Computed values

Crystal & Space group & Functional & Remark & Result & experimental value \\
\hline
TbSF & No. 129 & r2SCAN & - & principal EFG component V$_{zz}$ at the S site -2.66 ×10²¹ V/m²; EFG asymmetry (S) 0.00; S quadrupolar coupling constant C$_{Q}$ (absolute value) 4.47 MHz; S NQR frequency ν$_{NQR}$ (highest line) 2.23 MHz; principal EFG component V$_{zz}$ at the F site 1.41 ×10²¹ V/m²; EFG asymmetry (F) 0.00 & - \\
Rb4Zr6BCl18 & C2/m & r2SCAN+rVV10 & - & opposite-spin valence band edge below the VBM 0.10 eV; energy separation between the spin-up and spin-down conduction band minima 1.07 eV & - \\
Cs2Zr(PO4)2 & P-3m1 & r2SCAN & - & convex hull distance ΔE$_{hull}$ 0.0 meV/atom; cohesive energy per atom 5.63 eV atom⁻¹; ρ 3.73 g/cc & - \\
Ag3CrCl8 & C222 & r2SCAN+U+rVV10 & - & 4d-projected electron count per Ag site in the occupied bands 9.6; mean energy of the filled silver 4d states measured from the Fermi level -3.00 eV; 3d-projected electron count per Cr site in the occupied bands 4.4; mean energy of the filled chromium 3d states measured from the Fermi level -2.92 eV; 3p-projected electron count per Cl site in the occupied bands 5.4; mean energy of the filled chlorine 3p states measured from the Fermi level -2.85 eV & - \\
CsHg$_{3}$Br$_{7}$ & No. 12 & r2SCAN+rVV10 & - & principal EFG component V$_{zz}$ at the Cs site -11.2 ×10²¹ V/m²; EFG asymmetry (Cs) 0.02; Cs quadrupolar coupling constant C$_{Q}$ (absolute value) 0.925 MHz; Cs NQR frequency ν$_{NQR}$ (highest line) 0.198 MHz & - \\
FeRh$_{2}$Pt$_{8}$ & No. 12 & r2SCAN & metallic, and in good metals electrons carry most of the heat & Pugh's ductility index (B/G) 2.65; longitudinal speed of sound 4.53 km/s; transverse sound velocity 2.27 km/s; Debye sound velocity v$_{D}$ 2.55 km/s; Debye temp. 309 K; glass limit of κ$_{lat}$ 0.84 W/mK & - \\
C4H6Cl2N2OV & P-1 & r2SCAN+rVV10 & - & V/N 13 A^3/atom & volume = 13.76 Å³/atom (120 K, diffraction) \\
Pr$_{2}$Zn$_{6}$Ge$_{3}$ & No. 189 & r2SCAN & - & g(E$_{F}$) 0.12 per eV per atom & - \\
Cs$_{2}$RbAu$_{3}$Bi$_{2}$ & No. 166 & r2SCAN+rVV10 shifted to the HSE06 gap & - & refractive index at 589 nm (E ⊥ c) 4.33; n (E ∥ c, λ = 589 nm) 4.48 & - \\
Cs$_{2}$PbF$_{5}$ & No. 71 & r2SCAN & - & visible transmittance T$_{vis}$ at a film thickness of 10 nm 99 %; width of the hyperbolic region 1.35 eV; average interband contribution to Im(ε) in the 800–2500 nm range 0.00 & - \\
Sr$_{2}$Pt$_{3}$GaSn$_{4}$ & No. 115 & r2SCAN & - & unscreened Drude plasma energy 4.81 eV; smallest principal value of unscreened ħω_p 3.44 eV; ħω of the lowest plasmon 12.36 eV; plasmonic FOM (−Re ε/Im ε) at 633 nm 0.61; absorptance averaged over the solar spectrum in the opaque limit 38 %; visible transmittance T$_{vis}$ at a film thickness of 10 nm 35 % & - \\
K$_{2}$AsHF$_{6}$ & No. 1 & r2SCAN & - & principal EFG component V$_{zz}$ at the As site -21.3 ×10²¹ V/m²; EFG asymmetry (As) 0.21; As quadrupolar coupling constant C$_{Q}$ (absolute value) 160 MHz; As NQR frequency ν$_{NQR}$ (highest line) 80.8 MHz; principal EFG component V$_{zz}$ at the H site 1.13 ×10²¹ V/m²; EFG asymmetry (H) 0.04 & - \\
Ba$_{4}$PtGa$_{4}$ & No. 137 & r2SCAN & - & Drude plasma energy ħΩ_p 0.68 eV; rms Fermi velocity ⟨v_F²⟩^(1/2) 1.69 ×10⁵ m/s; ρ$_{0}$ × λ 199 ×10⁻¹⁶ Ω m²; minimum plasma frequency 0.63 eV; ω$_{p}$,max 0.70 eV; resistivity–mean free path product along the best axis 190 ×10⁻¹⁶ Ω m² & - \\
Ti4PN3 & P63/mmc & r2SCAN & - & compression modulus 247 GPa & - \\
SrPtSn2 & Immm & r2SCAN & - & total DOS at the Fermi energy calculated with SOC 0.36 per eV per atom & - \\
(NH$_{4}$)$_{2}$Mo$_{4}$O$_{13}$ & No. 2 & HSE06 & - & calculated band gap 4.6 eV & - \\